Simulation summary

Within r²SCAN, Mo2NbTaC2 in P3m1 (P3m1 configuration, 30% heteroatomic pairs) (remark: doubtful: it includes the strain energy of another functional's geometry) is found to have an E_rel (reference: P3m1 ordering, 40% unlike pairs) of 3.649 meV atom⁻¹.
NbPb2ScO6 in Pmm2 was studied in GGA-PBEsol (remark: doubtful), where its harmonic average of the effective mass of holes over crystal directions equals 0.590 m₀.
Ba2PbTi3O9 in P4/mmm (at 5 GPa) was studied in GGA-PBE, where its mean atomic volume equals 12.5 A^3/atom.
In experiments on MgS (F-43m), a = 5.62 Å (zincblende). In experiments on MgS (Fm-3m), the density is 2.68 g/cm³ (pycnometry). magnesium monosulfide in F-43m was studied in GGA-PBE, where its density ρ equals 2.029 g/cm³, its avg. NN distance rNN equals 2.465 angstrom, its cell length a equals 5.693 angstrom and its mean distance d_avg of the 4 nearest atoms from the Mg site equals 2.465 angstrom.
Within MACE-MPA-0+D3(BJ) (machine-learned potential), SnSSe in P2/m (+1% [001] uniaxial strain) (remark: without LO-TO splitting) is found to have a highest Γ-point phonon frequency of 290 cm⁻¹.
Within GGA-PBEsol, ordered CuS0.8Se0.2 in R3m is found to have a mean atomic volume of 17.4 A^3/atom.
ordered Sn0.5Si0.5O2 in P2 (1.5 GPa) was studied in HSE06@PBE, where its theoretical Eg equals 4.04 eV.
Within PET-OMat-S+D3(BJ) (machine-learned potential), AlGa7P2As6 in R3 is found to have a single-crystal elastic constant C44 of 46.06 GPa, a Hill-averaged Poisson ratio of 0.228, a Vickers hardness HV from an empirical formula of 6.891 GPa, a vL (polycrystal) of 4.969 km/s, a transverse wave speed cT in a polycrystalline solid of 2.950 km/s and a Debye temperature (elastic) of 356.4 K.
Within GGA-PBEsol, SnPbSSe in R3m (biaxially strained by +1% in the (0001) plane) is found to have a mean atomic volume of 26.1 A^3/atom.
Within GFN1-xTB (tight binding), ordered W0.25Mo0.75S2 in Cm (+1% [010] uniaxial strain) (remark: doubtful: it relaxed to a cell whose proportions differ from the given one's by over 8%) is found to have a strain energy of 0.824 meV atom⁻¹ and an axial stress under uniaxial loading (tensile positive) of 1.482 GPa.
Measurements on W0.5Mo0.5Se2 (alloy, P63/mmc) find a smallest direct gap of 1.6 eV (80 K, reflectance). ordered W0.5Mo0.5Se2 in P-6m2 was studied in vdW-DF-cx, where its theoretical minimum direct band gap equals 1.339 eV.
Sc2Te2Se in I-4m2 was studied in SevenNet-0 (machine-learned potential), where its polycrystalline shear modulus in the Voigt-Reuss-Hill approximation equals 12.25 GPa, its modulus of elasticity (Hill average) equals 33.88 GPa, its single-crystal elastic constant C11 equals 73.07 GPa, its single-crystal elastic constant C12 equals 29.65 GPa, its single-crystal elastic constant C13 equals 35.30 GPa and its single-crystal elastic constant C33 equals 91.52 GPa.